Simulation summary

* Ag5Pd3Al (Imm2), -1.2% biaxial strain in the (010) plane: DFT (r2SCAN) longest distance from Al to its first shell of neighbours 2.981 Å, strain normal to the (010) plane 1.718 %
* CdSiH6 (#148): DFT (r2SCAN) density 3.219 g/cm³, mean distance to the nearest neighbour 1.644 Å, lattice constant a 4.605 Å, lattice constant c 12.35 Å, mean distance from the H site to its first shell of neighbours 1.596 Å
* CdPb5S2Se4 (#1): mBJ (remark: doubtful) hole mass (harmonic mean over directions) 0.200 m_e
* RbFeF6 (#148), on the lattice of KFeF6: DFT (r2SCAN) bulk modulus 37 GPa
* Pt2Cu2Mn (#166): HISS (remark: not the ground state) calculated band gap 0.00 eV
* BaLaGe2 (#63): DFT (PBEsol) density of states within about 0.2 eV of the Fermi level 0.718 states/eV per atom
* InGa3P4 (#156): DFT-LDA calculated band gap 0.79 eV
* Sr2Pt4AgP3 (P-4m2): PET-MAD-S 1.6 (machine-learned potential) energy of formation -0.79 eV per atom
* CuNi5Zn2 (I4/mmm): MACE-MPA-0 (machine-learned potential) shear modulus (Hill average) 64.84 GPa, Young's modulus (Hill average) 170.7 GPa, elastic constant C11 261.7 GPa, elastic constant C12 65.35 GPa, elastic constant C13 137.9 GPa, elastic constant C33 190.1 GPa
* Ag2PtCu4Al3 (P3m1): DFT (r2SCAN) density of states within about 0.2 eV of the Fermi level 0.336 states/eV per atom
* CsIn3 (I-4m2), -0.5% uniaxial strain along [001]: hybrid DFT (HSE06) volume 36.1 Å³ per atom [experimental value: unstrained CsIn3 (I-4m2): volume = 34.77 Å³/atom (diffraction)]
* Y2BiTe (R-3m): DFT (r2SCAN) lattice constant a 4.425 Å, lattice constant c 21.57 Å, density 7.005 g/cm³, mean distance to the nearest neighbour 3.117 Å
* PbMgSe2 (Pmc21): hybrid DFT (HSE06) volume 31.6 Å³ per atom
* WTiSn2Se8 (#12): DFT (r2SCAN) volume 25.7 Å³ per atom
* Tl2LiCrH6 (#164): hybrid DFT (HSE06) net moment 0.30 μB per atom
* Pb4SSe2Te (C2/m), +0.75% biaxial strain in the (001) plane: GFN1-xTB (tight binding) volume 26.2 Å³ per atom
* Mg2RhAu3Zn10 (#8): DFT (PBEsol) density of states within about 0.4 eV of the Fermi level 0.314 states/eV per atom
* HfRh3B (#221): DFT (r2SCAN) volume 13.7 Å³ per atom
* Pb2SnS3 (#38): r²SCANh calculated band gap 1.36 eV
* Cr4SiN3 (P63/mmc), on the lattice of Cr4AlN3: hybrid DFT (HSE06) largest spin moment on one atom 2.938 μB
* Fe2Si8As3P5 (#1), P1 order with 42% unlike pairs: MS0 (remark: doubtful: it includes the strain energy of another functional's geometry) energy relative to the P1 order with 58% unlike pairs -0.054 meV/atom
* Y2Zn2Co (#71), at 15 GPa: AM05 density of states within about 0.2 eV of the Fermi level 0.586 states/eV per atom
* Y2CuO4 (I4/mmm): PBEsol+SOC calculated band gap 0.00 eV
* 36H-carborundum, +4.5% shear strain between [0001] and [11-20]: Vashishta (force field) energy relative to the unstrained cell 7.935 meV/atom, shear stress 5.373 GPa
* W2Mo2CrN5 (#156): r²SCAN+rVV10 density of states within about 0.4 eV of the Fermi level 0.651 states/eV per atom
* Sc2FeVO6 (#146): DFT (r2SCAN) volume 10.9 Å³ per atom
* Cu2AlBO4 (#82): AK13 (remark: doubtful) hole mass (harmonic mean over directions) 5.725 m_e
* IrAgCu2Al4 (P3m1), +0.8% uniaxial strain along [0001]: rev-vdW-DF2 calculated band gap 0.00 eV
* TlInCdGeTe4 (#23): B3LYP+SOC calculated band gap 0.89 eV
* HfZrO2Se2 (#25), at 4 GPa: DFT (PBEsol) longest distance from Hf to its first shell of neighbours 1.959 Å, change in volume -3.633 %
* ZrCo7 (#187), on the lattice of TiCo7: DFT (PBEsol) elastic constant C13 175.2 GPa, elastic constant C33 459.8 GPa, elastic constant C44 97.76 GPa, largest spin moment on one atom 1.389 μB, Poisson's ratio (Hill average) 0.345, longitudinal speed of sound in a polycrystal 6.380 km/s
* Ca2Pd2Al (#43): DFT (PBEsol) density 4.963 g/cm³, mean distance to the nearest neighbour 2.707 Å, lattice constant a 9.914 Å, lattice constant b 15.19 Å, lattice constant c 5.687 Å, mean distance from the Ca site to its 15 nearest neighbours 3.357 Å